[r²SCAN] spinel MgGa2O4 [Fd-3m]: theoretical band gap = 4.07 eV
[mBJ] rutile ZnF2, ε_[100] = +1.6%, uniaxial: theoretical band gap = 6.58 eV; vs experiment: unstrained ZnF2 (P42/mnm): band gap = 7.0 eV
[PBEsol+U] SrTiO3 [R3m], at the lattice parameters of BaTiO3: theoretical band gap = 2.61 eV; vs experiment: SrTiO3 (perovskite): band gap = 3.2 eV (n-type anode, band-gap light photon energy)
[HSE06@PBE] Y2GeSnO7 [Cm], (010) biaxial strain, ε∥ = -2.25%, ε⊥ = 0: theoretical band gap = 5.20 eV
[HSE06] ScSi2NbO8 [I-4m2], on the lattice of LuSi2NbO8: theoretical band gap = 4.18 eV
[LDA] HfW2TiO8 [Cmm2], (001) plane strained biaxially by +0.75%: theoretical band gap = 0.00 eV
[HSE06@PBE] ZrSi4GeN8 [I-4], (001) plane strained biaxially by +1.6%: theoretical band gap = 3.56 eV
[PBE] YCuTe2 [P3m1]: theoretical band gap = 0.44 eV; vs experiment: YCuTe2 (low-temperature trigonal, P-3m1): band gap = 0.6 eV (ceramic)
[HSE06@PBE] ordered Ga1.5Al0.5O3 [Cm], ε_[010] = -1%, uniaxial: theoretical band gap = 4.57 eV; vs experiment: Ga1.5Al0.5O3 (alloy, monoclinic beta, C2/m): band gap = 5.15 eV (film, XPS energy loss onset)
[HSE06@PBE] W2MoO9 [Cmmm]: theoretical band gap = 1.86 eV
[revPBE] ordered ZnSe0.5Te0.5 [P3m1]: theoretical band gap = 0.52 eV; vs experiment: ZnSe0.5Te0.5 (alloy, F-43m): band gap = 2.3 eV
[HSE06@PBE] Si2GeO6 [C222], pressurized to 10 GPa: theoretical band gap = 6.77 eV
[HSE06@PBE] GaBP2 [P3m1], ε_[0001] = -2%, uniaxial: theoretical band gap = 1.17 eV
[PBEsol] Al3AsSb2 [P3m1], (11-20) plane strained biaxially by +3%: theoretical band gap = 0.00 eV
[LDA] SnGeSe2 [Pmc21], -3% uniaxial strain along [100]: theoretical band gap = 0.26 eV
[HSE06] BiFeO3 [P4mm], pressurized to 2 GPa: theoretical band gap = 3.41 eV
[HSE06] ZrSe [Fm-3m], at the lattice parameters of TbSe: theoretical band gap = 0.00 eV
[HSE06@PBE] In2AlAs3 [Cm], Imm2 ordering: theoretical band gap = 0.71 eV
[PBE+D3(BJ)] SbVSe2Te2 [P2/m]: theoretical band gap = 0.00 eV
[HSE06@PBE] Mg2ZnO3 [P-3m1], (11-20) plane strained biaxially by -0.5%: theoretical band gap = 5.02 eV
[LDA] SrO [Fm-3m], at the lattice parameters of BaO: theoretical band gap = 2.23 eV; vs experiment: unstrained SrO (phase not stated): band gap = 5.7 eV (indirect, approximate)
[GW (G₀W₀@LDA)] CsRbCl2 [P4/mmm], +2% biaxial strain in the (001) plane: theoretical band gap = 7.21 eV
[r²SCAN] NbWCN [Pmm2], sheared by +6.75% between the [010] and [001] axes: theoretical band gap = 0.00 eV
[PBEsol] rutile TiO2 [P4_2/mnm], sheared by +3% between the [100] and [001] axes: theoretical band gap = 1.82 eV; vs experiment: unstrained TiO2 (rutile, P42/mnm): band gap = 3.0 eV